First-principles data

rock-salt hafnium carbide
functional: rVV10
cell length a: 4.682 angstrom
measured: a = 4.64 Å

CaO (calcium oxide)
functional: vdW-DF3-opt2
cell length a: 4.781 angstrom
measured: a = 4.811 Å

cubic Laves phase Ru2La
functional: BLYP
cell length a: 7.857 angstrom
measured: a = 7.702 Å (experimental value quoted from Compton and Matthias)

CdNa2Ge2S6 [Cc]
functional: BLYP
remark: it relaxed far from the starting structure
cell length a: 7.799 angstrom
b-axis length: 13.160 angstrom
c-axis length: 12.258 angstrom
angle between the a and c axes: 100.99 deg

rock-salt niobium carbide
functional: PBE0
cell length a: 4.452 angstrom
measured: a = 4.47 Å (298 K)

FeAl (iron monoaluminide) [Pm-3m]
functional: vdW-DF3-opt2
cell length a: 2.856 angstrom
measured: a = 2.895 Å (cubic, cP2)

Ba2SmInTe5 [Cmc21]
functional: rVV10
cell length a: 4.626 angstrom
b-axis length: 20.530 angstrom
c-axis length: 14.324 angstrom
measured: a = 4.535, b = 20.151, c = 14.086 Å (153 K, diffraction, on the paper's own axes)

SnTiNi2 [Fm-3m]
functional: r2SCAN+D4
cell length a: 6.050 angstrom
measured: a = 6.089 Å (AlCu2Mn type, powder)

BeAl6O10 (beryllium hexaaluminate) [P21/c]
functional: r2SCAN+D3
cell length a: 8.896 angstrom
b-axis length: 13.777 angstrom
c-axis length: 9.524 angstrom
angle between the a and c axes: 90.03 deg

Sr-åkermanite (Sr2MgSi2O7) [P-421m]
functional: optB88-vdW
cell length a: 8.040 angstrom
c-axis length: 5.182 angstrom
measured: a = 8.011, c = 5.164 Å (293 K, diffraction)

demicheleite-(Br) (bismuth sulfobromide) [Pnma]
functional: r2SCAN+D3
cell length a: 8.246 angstrom
b-axis length: 4.060 angstrom
c-axis length: 9.848 angstrom
measured: a = 8.155, b = 4.064, c = 9.86 Å (powder X-ray diffraction, on the paper's own axes)

terbium iron garnet (Tb3Fe5O12)
functional: BEEF-vdW
cell length a: 12.518 angstrom
measured: a = 12.45 Å (garnet)

LiSrAl3N4 (strontium lithium nitridoaluminate) [P-1]
functional: PBE0
cell length a: 5.827 angstrom
b-axis length: 7.460 angstrom
c-axis length: 9.900 angstrom
α: 83.62 deg
angle between the a and c axes: 76.82 deg
angle between the a and b axes: 79.59 deg

EuSe2 (europium diselenide) [I4/mcm]
functional: AM05
cell length a: 6.255 angstrom
c-axis length: 7.534 angstrom
measured: a = 6.396, c = 7.859 Å (tetragonal, single crystal, 273 K, single-crystal X-ray diffraction)

rhombohedral perovskite cesium germanium chloride
functional: LAK
cell length a: 7.711 angstrom
c-axis length: 9.522 angstrom

Na2Ti2Sb2O [I4/mmm]
functional: B3LYP
cell length a: 4.242 angstrom
c-axis length: 16.625 angstrom
measured: a = 4.144, c = 16.561 Å

chalcopyrite AgInSe2 [I-42d]
functional: B3LYP
cell length a: 6.279 angstrom
c-axis length: 12.107 angstrom
measured: a = 6.102, c = 11.69 Å (chalcopyrite, 298 K)

GaVNi2 [Fm-3m]
functional: BLYP
cell length a: 5.888 angstrom
measured: a = 5.806 Å (diffraction)

SrAl2O4 [P21]
functional: BEEF-vdW
cell length a: 5.233 angstrom
b-axis length: 8.951 angstrom
c-axis length: 8.563 angstrom
angle between the a and c axes: 93.53 deg
measured: a = 8.444, b = 8.822, c = 5.16 Å (298 K, powder diffraction, on the paper's own axes)

KAsSe2 [Cc]
functional: PBE+D3
cell length a: 7.702 angstrom
b-axis length: 10.355 angstrom
c-axis length: 12.641 angstrom
angle between the a and c axes: 108.63 deg

IrAs3 (iridium triarsenide) [Im-3]
functional: RPBE
cell length a: 8.632 angstrom
measured: a = 8.467 Å (skutterudite, 298 K)

C15 Fe2Y
functional: GGA-PBEsol
cell length a: 7.123 angstrom
measured: a = 7.355 Å (MgCu2 type)

D023 hafnium trialuminide
functional: LAK
cell length a: 3.997 angstrom
c-axis length: 17.157 angstrom
measured: a = 3.989, c = 17.156 Å (ZrAl3 type)

Heusler MnRu2Si [Fm-3m]
functional: RPBE
cell length a: 5.944 angstrom
measured: a = 5.887 Å (L21, 298 K)